Simulation summary

optB88-vdW run on tetragonal NaMgSb [P4/nmm, no. 129] finished: formation energy = -0.59 eV per atom
Hartree-Fock+SOC run on Tl2BaSn2Te4 [C2/m], +3% uniaxial strain along [010] finished: calculated band gap = 4.23 eV
HISS run on rhombohedral Pd3Cu2 [R-3m, no. 166], at 8 GPa finished: calculated band gap = 0.00 eV
HSE06 run on hexagonal LiIO3, +1.6% biaxial strain in the (0001) plane finished: calculated smallest direct gap = 5.278 eV
r²SCAN run on trigonal CsKNaSb [P-3m1, no. 164] finished: formation energy = -0.57 eV per atom
r²SCAN run on rhombohedral BeZn4S3Te2 [R3m, no. 160] finished: electron effective mass = 0.20 electron masses
optB88-vdW run on rhombohedral NbW2B6 [R-3m, no. 166] finished: formation energy = -0.27 eV per atom
r2SCAN+D3(BJ)-ATM run on greenockite (CdS), -2% uniaxial strain along [0001] finished: volume = 24.9 Å³ per atom; vs measured: unstrained CdS (P63mc): volume = 25.12 Å³/atom (diffraction)
HSE06 run on ZrAgCu [I4mm] finished: elastic constant C44 = 55.35 GPa, Poisson's ratio (Hill average) = 0.371
mBEEF run on trigonal TiMo3C2N2 [P-3m1, no. 164] finished: calculated band gap = 0.00 eV
PET-OMAD-S (machine-learned potential) run on tetragonal SrAlPd2Ga [I-4m2, no. 119] finished: volume = 19.7 Å³ per atom
r²SCAN run on Zr3VN2 [Amm2] finished: volume = 14.6 Å³ per atom